Computed values

V4W in R-3m, #166
functional: r2SCAN
lattice constant a: 4.273 Å
lattice constant c: 13.07 Å
density: 9.344 g/cm³
mean distance to the nearest neighbour: 2.587 Å

ordered Cs0.5K0.5GeF3 in Pm, #6
functional: HSE06
lattice constant a: 5.026 Å
lattice constant b: 5.948 Å
lattice constant c: 7.630 Å
density: 3.265 g/cm³
mean distance to the nearest neighbour: 2.051 Å
β of the conventional cell: 105.9 °

CGe2Si in P-4m2, #115, at 6 GPa
functional: r2SCAN
lattice constant a: 3.511 Å
lattice constant c: 5.076 Å
density: 4.919 g/cm³
mean distance to the nearest neighbour: 2.114 Å
shortest distance from Si to its first shell of neighbours: 2.288 Å
longest distance from Si to its first shell of neighbours: 2.288 Å

Pt3Si in C2/m
functional: PBEsol
lattice constant a: 7.704 Å
lattice constant b: 7.776 Å
lattice constant c: 5.379 Å
density: 17.44 g/cm³
mean distance to the nearest neighbour: 2.395 Å
β of the conventional cell: 133.5 °
measured: a = 7.724, b = 7.767, c = 5.39 Å (on the paper's own axes), density = 17.56 g/cm³ (α, low-temperature, GePt3 type)

AuBa2P2Pd in P-6m2, #187, at 2 GPa
functional: PBEsol
lattice constant a: 4.225 Å
lattice constant c: 9.138 Å
density: 7.524 g/cm³
mean distance to the nearest neighbour: 2.722 Å
shortest distance from Ba to its first shell of neighbours: 3.287 Å
longest distance from Ba to its first shell of neighbours: 3.398 Å

ordered Mg0.2Zn0.8Se0.6Te0.4 in R3m, #160, -1% biaxial strain in the (0001) plane
functional: HSE06
lattice constant a: 4.145 Å
lattice constant c: 52.14 Å
density: 4.995 g/cm³
mean distance to the nearest neighbour: 2.524 Å
shortest distance from Te to its first shell of neighbours: 2.604 Å
longest distance from Te to its first shell of neighbours: 2.788 Å

NiRhZn2 in P4/mmm, #123
functional: r2SCAN
lattice constant a: 4.078 Å
lattice constant c: 3.010 Å
density: 9.700 g/cm³
mean distance to the nearest neighbour: 2.534 Å

Cl4Cs2Yb in I4/mmm, #139, at 3 GPa
functional: HSE06
lattice constant a: 5.248 Å
lattice constant c: 16.68 Å
density: 4.197 g/cm³
mean distance to the nearest neighbour: 2.825 Å
shortest distance from Cl to its first shell of neighbours: 2.624 Å
longest distance from Cl to its first shell of neighbours: 2.708 Å

ZrRu2Ge in Fm-3m
functional: r2SCAN
lattice constant a: 6.245 Å
density: 9.983 g/cm³
mean distance to the nearest neighbour: 2.704 Å
mean distance from Ge to its 8 nearest neighbours: 2.704 Å

Br3CsPd in C2/m, #12
functional: HSE06
lattice constant a: 7.739 Å
lattice constant b: 10.95 Å
lattice constant c: 9.476 Å
density: 3.993 g/cm³
mean distance to the nearest neighbour: 2.692 Å
β of the conventional cell: 96.86 °

AgAl2Ti in P4/mmm, #123
functional: r2SCAN
lattice constant a: 2.883 Å
lattice constant c: 7.745 Å
density: 5.410 g/cm³
mean distance to the nearest neighbour: 2.808 Å

InN3Sc2 in Immm, #71, +3% uniaxial strain along [100]
functional: r2SCAN
lattice constant a: 3.335 Å
lattice constant b: 4.521 Å
lattice constant c: 9.627 Å
density: 5.646 g/cm³
mean distance to the nearest neighbour: 2.255 Å
shortest distance from Sc to its first shell of neighbours: 2.252 Å

ordered Mg0.5Cd0.5S0.5Se0.5 in P3m1, #156, at 1 GPa
functional: r2SCAN
lattice constant a: 4.163 Å
lattice constant c: 20.27 Å
density: 4.056 g/cm³
mean distance to the nearest neighbour: 2.534 Å
shortest distance from Cd to its first shell of neighbours: 2.531 Å
longest distance from Cd to its first shell of neighbours: 2.605 Å

TiSn3S3Se5 in P3m1, +0.8% uniaxial strain along [1-100]
functional: rVV10
lattice constant a: 3.809 Å
lattice constant c: 23.89 Å
density: 4.976 g/cm³
mean distance to the nearest neighbour: 2.643 Å
shortest distance from S to its first shell of neighbours: 2.440 Å
longest distance from S to its first shell of neighbours: 2.657 Å

ordered Mg0.4Cd0.6S0.6Se0.4 in R3m, #160, -1.5% biaxial strain in the (0001) plane
functional: HSE06
lattice constant a: 4.108 Å
lattice constant c: 51.88 Å
density: 4.205 g/cm³
mean distance to the nearest neighbour: 2.526 Å
shortest distance from Se to its first shell of neighbours: 2.572 Å
longest distance from Se to its first shell of neighbours: 2.639 Å

Al2BiLaO6 in Imm2, #44, -3% uniaxial strain along [100]
functional: HSE06
lattice constant a: 5.204 Å
lattice constant b: 7.609 Å
lattice constant c: 5.421 Å
density: 7.702 g/cm³
mean distance to the nearest neighbour: 1.972 Å
shortest distance from Bi to its first shell of neighbours: 2.350 Å

Pt3RhZn4 in P4/mmm, #123
functional: PBEsol
lattice constant a: 4.258 Å
lattice constant c: 6.036 Å
density: 14.41 g/cm³
mean distance to the nearest neighbour: 2.602 Å

ordered Mg2.5Cd0.5Pt2Au in I4/mmm, #139, at 10 GPa
functional: r2SCAN
lattice constant a: 4.200 Å
lattice constant c: 20.81 Å
density: 12.74 g/cm³
mean distance to the nearest neighbour: 2.689 Å
shortest distance from Pt to its first shell of neighbours: 2.653 Å
longest distance from Pt to its first shell of neighbours: 2.970 Å

CdI6Sn2 in C2/m, #12
functional: r2SCAN+rVV10
lattice constant a: 16.03 Å
lattice constant b: 4.384 Å
lattice constant c: 10.36 Å
density: 5.221 g/cm³
mean distance to the nearest neighbour: 3.079 Å
β of the conventional cell: 103.9 °

Sc6Sn2O in Fm-3m
functional: r2SCAN
lattice constant a: 8.948 Å
density: 4.851 g/cm³
mean distance to the nearest neighbour: 2.430 Å

SnZr2 in P4/nmm, #129
functional: r2SCAN
lattice constant a: 4.139 Å
lattice constant c: 8.055 Å
density: 7.247 g/cm³
mean distance to the nearest neighbour: 2.946 Å
mean distance from Sn to its 9 nearest neighbours: 3.012 Å

FeGeRuTi in F-43m, #216
functional: r2SCAN
lattice constant a: 5.907 Å
density: 8.940 g/cm³
mean distance to the nearest neighbour: 2.558 Å
mean distance from Ti to its 8 nearest neighbours: 2.558 Å

ordered In0.6Ga0.4As0.4Sb0.6 in R3m, #160
functional: r2SCAN
lattice constant a: 4.393 Å
lattice constant c: 53.82 Å
density: 5.534 g/cm³
mean distance to the nearest neighbour: 2.619 Å

C3Si5 in R3m, #160, -1% uniaxial strain along [0001]
functional: r2SCAN
lattice constant a: 3.175 Å
lattice constant c: 33.92 Å
density: 2.968 g/cm³
mean distance to the nearest neighbour: 1.882 Å
shortest distance from C to its first shell of neighbours: 1.629 Å
longest distance from C to its first shell of neighbours: 1.928 Å

Pd2Ta in I4/mmm, #139
functional: r2SCAN
lattice constant a: 3.353 Å
lattice constant c: 8.423 Å
density: 13.81 g/cm³
mean distance to the nearest neighbour: 2.738 Å

Hf3Se2 in I4/mmm
functional: r2SCAN+D3(BJ)
lattice constant a: 3.536 Å
lattice constant c: 16.81 Å
density: 10.96 g/cm³
mean distance to the nearest neighbour: 2.737 Å
shortest distance from Se to its first shell of neighbours: 2.709 Å
longest distance from Se to its first shell of neighbours: 2.851 Å

chalcopyrite ZnGeSb2 in I-42d
functional: r2SCAN
lattice constant a: 6.119 Å
lattice constant c: 12.16 Å
density: 5.565 g/cm³
mean distance to the nearest neighbour: 2.637 Å
shortest distance from Ge to its first shell of neighbours: 2.659 Å
longest distance from Ge to its first shell of neighbours: 2.659 Å

BiS4Sb3Te2 in Cm, #8, -2% uniaxial strain along [010]
functional: r2SCAN+D3(BJ)
lattice constant a: 19.41 Å
lattice constant b: 3.970 Å
lattice constant c: 7.139 Å
density: 5.817 g/cm³
mean distance to the nearest neighbour: 2.747 Å
shortest distance from Bi to its first shell of neighbours: 2.789 Å

AlGaInN3 in P3m1, #156, +1% uniaxial strain along [0001]
functional: r2SCAN
lattice constant a: 3.257 Å
lattice constant c: 8.163 Å
density: 5.616 g/cm³
mean distance to the nearest neighbour: 1.948 Å
shortest distance from In to its first shell of neighbours: 2.090 Å
longest distance from In to its first shell of neighbours: 2.200 Å

ordered Cd0.5Zn0.5S0.5Se0.5 in R3m, #160
functional: r2SCAN
lattice constant a: 4.060 Å
lattice constant c: 40.33 Å
density: 5.000 g/cm³
mean distance to the nearest neighbour: 2.438 Å

BNaO4Ti in I-4, #82
functional: r2SCAN
lattice constant a: 4.920 Å
lattice constant c: 7.287 Å
density: 2.742 g/cm³
mean distance to the nearest neighbour: 1.650 Å

ordered LaW2Si0.5Ge1.5C in I4mm, #107
functional: r2SCAN
lattice constant a: 6.001 Å
lattice constant c: 11.21 Å
density: 10.55 g/cm³
mean distance to the nearest neighbour: 2.354 Å
shortest distance from Si to its first shell of neighbours: 2.500 Å
longest distance from Si to its first shell of neighbours: 2.574 Å